DFT results

| Formula | Symmetry | Case | experiment | Method | Remark | Volume [Å³ per atom] |
|---|---|---|---|---|---|---|
| TlPdMg4 | I422, tetragonal | - | - | PET-OMat-S (machine-learned potential) | - | 21.5 |
| MgLuAlO4 | Imma | - | - | r2SCAN+D3(BJ) | - | 11.4 |
| 1T-GeTe2 | P-3m1 | - | - | LDA | - | 26.0 |
| anti-rutile Ti2N | - | biaxially strained by -3% in the (110) plane | unstrained Ti2N (P42/mnm): volume 12.37 Å³/atom (diffraction) | HSE06 | - | 11.5 |
| Nb2MoTaTi2C6 | C2, monoclinic | - | - | r2SCAN+SOC | - | 10.7 |
| Rh | P63/mmc, hexagonal | biaxially strained by +1% in the (0001) plane | unstrained Rh (Fm-3m): volume 13.75 Å³/atom (diffraction) | vdW-DF2 | - | 15.6 |
| Y3Au2Ga | P4/mmm | -0.75% uniaxial strain along [100] | - | LDA | - | 21.6 |
| Hg2Cd2SeTe3 | Pmm2, orthorhombic | - | - | rev-vdW-DF2 | - | 35.0 |
| Mg4SSe3 | Pmmm, orthorhombic | - | - | r²SCAN | - | 19.8 |
| SnGe3 | P-4m2 | - | - | WC | - | 25.7 |
| SiSn | Imm2, orthorhombic | under uniaxial strain of -3% in the [001] direction | - | GFN1-xTB (tight binding) | - | 28.5 |
| Na2TaNbO6 | Imm2 | - | - | r²SCAN | - | 12.4 |
| CuRh2Pt | Cmmm, orthorhombic | - | - | r2SCAN+SOC | - | 13.7 |
| In3CuCo | P3m1, trigonal | - | - | r²SCAN | - | 18.1 |
| Ru2SrGeP | I4mm, tetragonal | - | - | HISS+SOC | - | 18.1 |
| HfInPd2 | Cmmm, orthorhombic | - | - | r2SCAN+SOC | - | 18.1 |
| YKSeS | C2/m, monoclinic | - | - | GGA-PBEsol | doubtful: it relaxed to a cell whose proportions differ from the given one's by over 8% | 26.9 |
| AlCuNi | Cmcm, orthorhombic | biaxially strained by +1.2% in the (010) plane | - | vdW-DF3-opt1 | - | 11.8 |
| PtIrFeV | Pmmm, orthorhombic | - | - | vdW-DF2 | doubtful | 15.0 |
| YPt2NiB | P4/mmm | - | - | GAM | - | 15.0 |
| Ba2La2NaAgS6 | Amm2 | - | - | PET-OMat-S (machine-learned potential) | - | 27.3 |
| Pd4PtNiMg6 | I4/mmm, tetragonal | under uniaxial strain of -0.8% in the [001] direction | - | GGA-PBEsol | - | 15.2 |
| LiCsTeO4 | F-43m, cubic | - | - | r2SCAN+D4 | - | 21.8 |
| stannite-type ZnCu2SiSe4 | - | - | - | SevenNet-0 (machine-learned potential) | - | 21.8 |
| half-Heusler PtMgSb | F-43m, cubic | - | - | PBEsol+SOC | - | 20.5 |
| CuNiBa2As2 | P-6m2, hexagonal | - | - | GGA-PBEsol | - | 23.6 |
| ZrMoNiSi3 | Amm2 | - | - | r²SCAN | - | 15.0 |
| 27R-SiC | R3m | -1.5% uniaxial strain along [1-100] | unstrained SiC (27-layer polytype, R3m): volume 10.34 Å³/atom (diffraction) | non-SCC DFTB (tight binding) | - | 10.4 |
| Pd2Pt | Cmcm, orthorhombic | under uniaxial strain of -3% in the [001] direction | - | r²SCAN | - | 15.0 |
| In3CuLa4 | Pmm2, orthorhombic | - | - | HSE06 | - | 31.3 |
| rock-salt MgO | - | under uniaxial strain of -0.8% in the [110] direction | unstrained MgO (Fm-3m): volume 9.31 Å³/atom (296 K, diffraction) | rigid-ion Morse (force field) | - | 9.5 |
| AuCaSrBa2 | P4/mmm, tetragonal | - | - | r²SCAN | - | 49.9 |